Computed values

ScRh3 (P63/mmc) was studied in MACE-MPA-0 (machine-learned potential), where its shear modulus (Hill average) equals 70.06 GPa, its Young's modulus (Hill average) equals 185.6 GPa, its elastic constant C11 equals 286.6 GPa, its elastic constant C12 equals 134.0 GPa, its elastic constant C13 equals 109.9 GPa and its elastic constant C33 equals 305.8 GPa.
Within MACE-MPA-0 (machine-learned potential), tetragonal TiCu3In2 (P4/mmm) is found to have a shear modulus (Hill average) of 20.52 GPa, a Young's modulus (Hill average) of 56.84 GPa, an elastic constant C11 of 95.46 GPa, an elastic constant C12 of 75.01 GPa, an elastic constant C13 of 77.32 GPa and an elastic constant C33 of 90.85 GPa.
tetragonal Pd2Ag2Al (I4/mmm) was studied in EAM (force field) (remark: doubtful: it relaxed to a cell whose proportions differ from the given one's by over 8%), where its shear modulus (Hill average) equals 39.53 GPa, its Young's modulus (Hill average) equals 107.3 GPa, its elastic constant C11 equals 201.3 GPa, its elastic constant C12 equals 80.42 GPa, its elastic constant C13 equals 106.7 GPa and its elastic constant C33 equals 146.9 GPa.
tetragonal MnCo2InGa2 (I4/mmm) was studied in SevenNet-l3i5 (machine-learned potential), where its shear modulus (Hill average) equals 37.58 GPa, its Young's modulus (Hill average) equals 100.1 GPa, its highest zone-centre vibration of the computed cell equals 243.9 cm⁻¹, its energy of mixing from MnCo2Ga3 and MnCo2In3 in the P4/mmm structure equals 31.06 meV/atom, its Poisson's ratio (Hill average) equals 0.332 and its longitudinal speed of sound in a polycrystal equals 4.199 km/s.
Within PET-OMat-S+D3(BJ) (machine-learned potential), Hg3Se2Te (C2) is found to have a shear modulus (Hill average) of 13.54 GPa, a Young's modulus (Hill average) of 35.20 GPa, a Poisson's ratio (Hill average) of 0.300, a longitudinal speed of sound in a polycrystal of 2.306 km/s, a transverse speed of sound in a polycrystal of 1.233 km/s and an elastic Debye temperature of 135.7 K.
Cu2CdSnSTe3 (Cm) was studied in PET-OMat-S (machine-learned potential), where its shear modulus (Hill average) equals 18.67 GPa, its Young's modulus (Hill average) equals 49.50 GPa, its highest zone-centre vibration of the computed cell equals 272.2 cm⁻¹, its Poisson's ratio (Hill average) equals 0.326, its longitudinal speed of sound in a polycrystal equals 3.578 km/s and its transverse speed of sound in a polycrystal equals 1.819 km/s.
orthorhombic CdIn2GeSb2As2 (Fmm2) was studied in r2SCAN meta-GGA, where its shear modulus (Hill average) equals 24.97 GPa, its Young's modulus (Hill average) equals 64.38 GPa, its highest zone-centre vibration of the computed cell equals 230.9 cm⁻¹, its energy of mixing from CdIn2GeAs4 and CdIn2GeSb4 in the I-42m structure equals 24.68 meV/atom, its Poisson's ratio (Hill average) equals 0.289 and its longitudinal speed of sound in a polycrystal equals 3.884 km/s.
trigonal CaBeAsH (P3m1) was studied in MACE-MPA-0 (machine-learned potential), where its shear modulus (Hill average) equals 49.10 GPa, its Young's modulus (Hill average) equals 118.5 GPa, its elastic constant C11 equals 168.4 GPa, its elastic constant C12 equals 48.35 GPa, its elastic constant C13 equals 28.48 GPa and its elastic constant C33 equals 92.21 GPa.
orthorhombic Rb3TaSe2Po2 (Fmm2) was studied in PET-MAD-S 1.6 (machine-learned potential), where its shear modulus (Hill average) equals 4.59 GPa, its Young's modulus (Hill average) equals 12.38 GPa, its Poisson's ratio (Hill average) equals 0.349, its longitudinal speed of sound in a polycrystal equals 1.957 km/s, its transverse speed of sound in a polycrystal equals 0.943 km/s and its elastic Debye temperature equals 91.70 K.
chalcopyrite CuAlSe2 was studied in r2SCAN meta-GGA, where its shear modulus (Hill average) equals 31.48 GPa, its Young's modulus (Hill average) equals 82.39 GPa, its elastic constant C11 equals 97.24 GPa, its elastic constant C12 equals 56.82 GPa, its elastic constant C13 equals 59.50 GPa and its elastic constant C33 equals 100.3 GPa.
Within MACE-MPA-0 (machine-learned potential), tetragonal AlNbO4 (I4_1md) is found to have a shear modulus (Hill average) of 97.72 GPa, a Young's modulus (Hill average) of 251.1 GPa, an elastic constant C11 of 352.4 GPa, an elastic constant C12 of 49.96 GPa, an elastic constant C13 of 142.2 GPa and an elastic constant C33 of 412.8 GPa.
Within DFT-LDA, tetragonal CuInSnTe4 (I-4) is found to have a shear modulus (Hill average) of 17.52 GPa, a Young's modulus (Hill average) of 44.36 GPa, an elastic constant C11 of 46.81 GPa, an elastic constant C12 of 21.57 GPa, an elastic constant C13 of 25.23 GPa and an elastic constant C33 of 47.02 GPa.
Within HSE03, ScAgIn2 (Fm-3m) is found to have a shear modulus (Hill average) of 18.77 GPa, a Young's modulus (Hill average) of 51.36 GPa, an elastic constant C11 of 86.09 GPa, an elastic constant C12 of 54.65 GPa, an elastic constant C44 of 21.12 GPa and a Poisson's ratio (Hill average) of 0.369.
orthorhombic Sb2Te2Se (Immm) was studied in DFT-LDA, where its shear modulus (Hill average) equals 17.95 GPa, its Young's modulus (Hill average) equals 47.30 GPa, its Poisson's ratio (Hill average) equals 0.318, its longitudinal speed of sound in a polycrystal equals 3.245 km/s, its transverse speed of sound in a polycrystal equals 1.678 km/s and its elastic Debye temperature equals 179.8 K.
Within DFT (PBEsol), orthorhombic In5Sb3Se3 (Pmm2) is found to have a shear modulus (Hill average) of 10.64 GPa, a Young's modulus (Hill average) of 27.75 GPa, a Poisson's ratio (Hill average) of 0.304, a longitudinal speed of sound in a polycrystal of 2.668 km/s, a transverse speed of sound in a polycrystal of 1.417 km/s and an elastic Debye temperature of 146.2 K.
Within PET-OMAD-S (machine-learned potential), tetragonal Sr2Ir2GaSn (P4mm) is found to have a shear modulus (Hill average) of 36.20 GPa, a Young's modulus (Hill average) of 86.79 GPa, an elastic constant C11 of 126.2 GPa, an elastic constant C12 of 29.85 GPa, an elastic constant C13 of 23.62 GPa and an elastic constant C33 of 57.39 GPa.
Within MACE-MPA-0 (machine-learned potential), monoclinic YScInN3 (P2/m) is found to have a shear modulus (Hill average) of 99.68 GPa, a Young's modulus (Hill average) of 249.1 GPa, a Poisson's ratio (Hill average) of 0.249, a longitudinal speed of sound in a polycrystal of 6.987 km/s, a transverse speed of sound in a polycrystal of 4.038 km/s and an elastic Debye temperature of 565.3 K.
cubic Mg2Ge was studied in DFT (PBEsol), where its shear modulus (Hill average) equals 43.18 GPa, its Young's modulus (Hill average) equals 101.9 GPa, its elastic constant C11 equals 112.4 GPa, its elastic constant C12 equals 23.44 GPa, its elastic constant C44 equals 42.34 GPa and its Poisson's ratio (Hill average) equals 0.180. In the lab, it shows a shear modulus of 46.9 GPa (single crystal, isotropic average of measured single-crystal elastic constants), a C11 of 117.9 GPa (sound velocities), a C12 of 23 GPa and a C44 of 46.5 GPa (sound velocities).
Within PET-OMAD-S (machine-learned potential), orthorhombic SrCuH3 (Cmc2_1) is found to have a shear modulus (Hill average) of 30.24 GPa, a Young's modulus (Hill average) of 74.19 GPa, a Poisson's ratio (Hill average) of 0.227, a longitudinal speed of sound in a polycrystal of 4.452 km/s, a transverse speed of sound in a polycrystal of 2.647 km/s and an elastic Debye temperature of 382.6 K.
rhombohedral CdGa2SiO6 (R3) was studied in DFT (PBEsol), where its shear modulus (Hill average) equals 74.09 GPa, its Young's modulus (Hill average) equals 198.1 GPa, its elastic constant C11 equals 355.5 GPa, its elastic constant C12 equals 181.2 GPa, its elastic constant C13 equals 113.2 GPa and its elastic constant C33 equals 313.8 GPa.
Zn3S2Te (I-4m2) was studied in DFT (PBEsol), where its shear modulus (Hill average) equals 29.46 GPa, its Young's modulus (Hill average) equals 77.19 GPa, its elastic constant C11 equals 118.3 GPa, its elastic constant C12 equals 32.63 GPa and its elastic constant C13 equals 54.88 GPa.
Within MACE-MPA-0 (machine-learned potential), Ca4Al3GaAs4O4 (P1) is found to have a shear modulus (Hill average) of 19.26 GPa, a Young's modulus (Hill average) of 52.48 GPa, a Poisson's ratio (Hill average) of 0.363, a longitudinal speed of sound in a polycrystal of 5.035 km/s, a transverse speed of sound in a polycrystal of 2.338 km/s and an elastic Debye temperature of 289.4 K.
HgCd4S2Te3 (R3m) was studied in MACE-MPA-0 (machine-learned potential), where its shear modulus (Hill average) equals 13.90 GPa, its Young's modulus (Hill average) equals 37.23 GPa, its elastic constant C11 equals 61.11 GPa, its elastic constant C12 equals 28.50 GPa, its elastic constant C13 equals 24.61 GPa and its elastic constant C33 equals 68.75 GPa.
tetragonal ordered Cd0.5Hg0.5Se (I-42d) was studied in DFT (PBEsol), where its shear modulus (Hill average) equals 14.69 GPa, its Young's modulus (Hill average) equals 40.26 GPa, its elastic constant C11 equals 62.37 GPa, its elastic constant C12 equals 46.31 GPa, its elastic constant C13 equals 46.56 GPa and its elastic constant C33 equals 62.79 GPa.
orthorhombic Y2Se2Te (Immm) was studied in GAM, where its shear modulus (Hill average) equals 19.66 GPa, its Young's modulus (Hill average) equals 50.02 GPa, its Poisson's ratio (Hill average) equals 0.272, its longitudinal speed of sound in a polycrystal equals 3.715 km/s and its transverse speed of sound in a polycrystal equals 2.079 km/s.
Within DFT (PBEsol), LiNa2CuO2 (I4/mmm) is found to have a shear modulus (Hill average) of 29.99 GPa, a Young's modulus (Hill average) of 75.47 GPa, an elastic constant C11 of 80.83 GPa, an elastic constant C12 of 20.88 GPa and an elastic constant C13 of 14.98 GPa.
Within DFT (PBEsol), tetragonal ordered In0.2Ga0.8As (I-4) is found to have a shear modulus (Hill average) of 38.96 GPa, a Young's modulus (Hill average) of 97.69 GPa, an elastic constant C11 of 110.1 GPa, an elastic constant C12 of 39.78 GPa and an elastic constant C13 of 48.22 GPa.
tetragonal AgGa3As2Se2 (P-4m2) was studied in DFT-LDA, where its shear modulus (Hill average) equals 28.18 GPa, its Young's modulus (Hill average) equals 74.70 GPa, its elastic constant C11 equals 116.2 GPa, its elastic constant C12 equals 37.16 GPa, its elastic constant C13 equals 58.22 GPa and its elastic constant C33 equals 102.0 GPa.
tetragonal CuScSe2 (I-42d) was studied in DFT (PBEsol), where its shear modulus (Hill average) equals 8.65 GPa, its Young's modulus (Hill average) equals 24.87 GPa, its elastic constant C11 equals 74.87 GPa, its elastic constant C12 equals 57.78 GPa and its elastic constant C13 equals 62.72 GPa.
orthorhombic BaSnZnSb2 (Cmc2_1) was studied in PET-OMAD-S (machine-learned potential), where its shear modulus (Hill average) equals 21.83 GPa, its Young's modulus (Hill average) equals 55.07 GPa, its Poisson's ratio (Hill average) equals 0.261, its longitudinal speed of sound in a polycrystal equals 3.272 km/s, its transverse speed of sound in a polycrystal equals 1.860 km/s and its elastic Debye temperature equals 198.7 K.
Within PET-OMat-S (machine-learned potential), rhombohedral Zr2ZnN (R-3m) is found to have a shear modulus (Hill average) of 71.36 GPa, a Young's modulus (Hill average) of 178.0 GPa, an elastic constant C11 of 249.3 GPa, an elastic constant C12 of 70.11 GPa, an elastic constant C13 of 67.37 GPa and an elastic constant C33 of 166.3 GPa.
Within PET-MAD-S 1.6 (machine-learned potential), orthorhombic Ta5TiN6 (Imm2) is found to have a shear modulus (Hill average) of 174.7 GPa, a Young's modulus (Hill average) of 432.7 GPa, a Poisson's ratio (Hill average) of 0.238, a longitudinal speed of sound in a polycrystal of 6.330 km/s, a transverse speed of sound in a polycrystal of 3.711 km/s and an elastic Debye temperature of 545.8 K.